Computed values

Pd2AuSn in P4/mmm; DFT-r2SCAN; lattice parameter along the a axis 4.040 Å; cell length c 8.318 Å
lanthanum aluminum germanide La3Al4Ge2 in #12, Bi at the Ge position, 1 in 6; DFT-r2SCAN; lattice parameter along the a axis 11.73 Å; lattice parameter b 4.375 Å; cell length c 8.806 Å; mean dopant–neighbour distance over the 3 closest atoms 2.714 Å; relative change in volume per atom 1.817 %
Ti-Ta compound TiTa3 in #123; DFT-r2SCAN; lattice parameter along the a axis 4.654 Å; cell length c 3.277 Å
Ti2HgBr4 in C2/m; DFT-PBEsol; lattice parameter along the a axis 19.18 Å; lattice parameter b 3.347 Å; cell length c 6.096 Å; theoretical density 5.229 g/cc; average nearest-neighbor distance 2.678 Å; conventional unit-cell parameter β 90.45 degrees
α-VIr; DFT-r2SCAN; lattice parameter along the a axis 5.740 Å; lattice parameter b 6.728 Å; cell length c 2.812 Å; theoretical density 14.87 g/cc; average nearest-neighbor distance 2.484 Å; separation of the closest pair of atoms 2.329 Å [lab value: a = 5.791, b = 6.756, c = 2.796 Å (diffraction, on the paper's own axes)]
lanthanum yttrium rhodium silicide LaYRh4Si4 in #123; DFT-r2SCAN; lattice parameter along the a axis 4.078 Å; cell length c 10.20 Å
Pt-Ni-Cu-Al compound PtNiCuAl in #47, Fe at the Ni position, 1 in 8; DFT-PBEsol; lattice parameter along the a axis 3.536 Å; lattice parameter b 3.744 Å; cell length c 3.778 Å; mean dopant–neighbour distance over the 12 closest atoms 2.623 Å; relative change in volume per atom 0.409 %
ordered Cd0.25Zn0.75Se in #160; DFT-r2SCAN; lattice parameter along the a axis 4.078 Å; cell length c 40.32 Å
BaTiP2S8 in #147, Ge at the P position, 1 in 6; DFT-r2SCAN; lattice parameter along the a axis 5.994 Å; cell length c 8.625 Å; mean dopant–neighbour distance over the 4 closest atoms 2.207 Å; relative change in volume per atom 0.704 %
Ca-Ag-Pb compound CaAgPb2 in #129; DFT-r2SCAN; lattice parameter along the a axis 4.680 Å; cell length c 9.708 Å; theoretical density 8.782 g/cc; average nearest-neighbor distance 3.128 Å; average distance between Ag and its 12 nearest neighbours 3.173 Å
K5H4F in #71, Cl at the F position, 1 in 5; DFT-HSE06; lattice parameter along the a axis 4.000 Å; lattice parameter b 5.645 Å; cell length c 19.99 Å; mean dopant–neighbour distance over the 6 closest atoms 3.004 Å; relative change in volume per atom 2.965 %
Mg3WO6 in P21/c, Ta substituting for W, 1 in 4; DFT-r2SCAN; lattice parameter along the a axis 5.132 Å; lattice parameter b 5.305 Å; cell length c 9.121 Å; mean dopant–neighbour distance over the 6 closest atoms 1.981 Å; relative change in volume per atom 0.966 %
BiSb5Se2Te7 in P3m1; r2SCAN+D3(BJ); lattice parameter along the a axis 4.242 Å; cell length c 30.56 Å
lithium tungsten fluoride Li2WF6 in #162; DFT-r2SCAN; lattice parameter along the a axis 4.874 Å; cell length c 4.590 Å
NiAs-type IrSn in #194, Sb at the Ir position, 8.33% Sb; DFT-r2SCAN; lattice parameter along the a axis 4.105 Å; cell length c 5.513 Å; mean dopant–neighbour distance over the 8 closest atoms 2.902 Å; relative change in volume per atom 3.634 %
wadsleyite (Mg2SiO4) in Imma, Cr substituting for Si, 1 in 4; DFT-HSE06; lattice parameter along the a axis 5.725 Å; lattice parameter b 11.54 Å; cell length c 8.285 Å; mean dopant–neighbour distance over the 4 closest atoms 1.775 Å; relative change in volume per atom 1.935 %